Computed values

HSE predicts that RbCu3Sc2Te5 [Cmcm] has a calculated minimum direct band gap of 1.08 eV.
HSE gives GaHfNbO6 [Pc] a calculated minimum direct band gap of 4.80 eV, a calculated density of 7.30 g cm⁻³ and a decomposition energy (negative if stable) of 35 meV per atom.
HSE predicts that CsBeSb [I4/mmm] has a calculated minimum direct band gap of 0.31 eV and a calculated electronic band gap Eg with SOC included of 0.32 eV.
HSEsol predicts that BaCuBSe3 [P2_1] has a calculated minimum direct band gap of 2.96 eV, a calculated electronic band gap Eg with SOC included of 2.77 eV, a calculated density of 5.00 g cm⁻³ and a decomposition energy (negative if stable) of 41 meV per atom.
r²SCAN gives Mn5Fe3Si16 [Cm] a calculated minimum direct band gap of 0.17 eV.
r²SCAN gives Al6As4O15 [C2/c] a calculated minimum direct band gap of 4.39 eV.
HSE gives Sn3I4Cl2 [Pnma] a calculated minimum direct band gap of 3.04 eV and a calculated electronic band gap Eg with SOC included of 2.81 eV.
r2SCAN+rVV10 gives Ca2HfSnN4 [R-3m] a calculated minimum direct band gap of 2.25 eV.
HSE predicts that MgWMo2N6 [R3m] has a calculated minimum direct band gap of 1.86 eV.
HSE gives AgAuGa2Te4 [I-4] a calculated minimum direct band gap of 0.68 eV.
HSE gives HgBeSe2 [I-42d] a calculated minimum direct band gap of 1.86 eV and a calculated electronic band gap Eg with SOC included of 1.76 eV.
HSE06+D3 gives GeSe2 [I4_1/a] a calculated minimum direct band gap of 2.65 eV, a calculated electronic band gap Eg with SOC included of 2.40 eV, a calculated density of 4.69 g cm⁻³ and a decomposition energy (negative if stable) of 31 meV per atom. Experimentally, GeSe2 (P21/c) has a band gap of 2.5 eV (crystalline) and a band gap of 2.74 eV (at an unstated temperature). Experimentally, GeSe2 (layered, α-GeS2 type, P21/c) has a density of 4.39 g/cm³.
HSE predicts that Cs2SnTe3 [P2_1/c] has a calculated minimum direct band gap of 1.53 eV.
HSE predicts that ClF3 [Pnma] has a calculated minimum direct band gap of 4.90 eV.
HSE gives CuNiV2O7 [P2_1/c] a calculated minimum direct band gap of 3.23 eV.
HSE gives InGa5N6 [Pmc2_1] a calculated minimum direct band gap of 2.61 eV.
r²SCAN predicts that CaPdO3 [Cmcm] has a calculated minimum direct band gap of 1.21 eV.
HSE gives MgAl2SiO6 [R3] a calculated minimum direct band gap of 7.98 eV, a calculated density of 3.95 g cm⁻³ and a decomposition energy (negative if stable) of 103 meV per atom.
HSE predicts that PtGeS [Pca21] has a calculated minimum direct band gap of 2.00 eV, a calculated density of 9.83 g cm⁻³ and a decomposition energy (negative if stable) of -172 meV per atom.
HSE gives Cs2RbH3 [P-3m1] a calculated minimum direct band gap of 3.39 eV.
HSE gives KTlIn2TeSe3 [P21] a calculated minimum direct band gap of 2.48 eV.
HSE gives Mg2B2O5 [P21/c] a calculated minimum direct band gap of 7.30 eV.
HSE gives ZnBe7O8 [P-4m2] a calculated minimum direct band gap of 5.55 eV.
HSE gives NaAlSbAs3 [Pnma] a calculated minimum direct band gap of 0.57 eV.